Calculated properties

According to mBJ, In_Si (site 2 of 2) in Si5GeN8 [#82] (20% In doping) has a total magnetization of the cell of 1 μ_B and a maximum local spin moment of 0.151 μ_B.
At the PW91 level, Ni_Au in AuLi3 [#225] (substituted fraction x = 1/8) shows a substitution energy E_sub of 1.97 eV.
At the MACE-MPA-0 (machine-learned potential) level, YLuSi2O7 [#5] shows a G_Hill of 63.67 GPa, a modulus of elasticity (Hill average) of 166.1 GPa, a maximum zone-centre vibrational frequency of the computational cell of 1039 cm^-1 and a mixing enthalpy with respect to C2/m Lu2Si2O7 and C2/m Y2Si2O7 of -0.733 meV per atom.
According to MACE-MPA-0 (machine-learned potential), orthorhombic NaO4Cl has a V/N of 14.6 A^3/atom. In experiments on it, the volume is 13.58 Å³/atom (diffraction).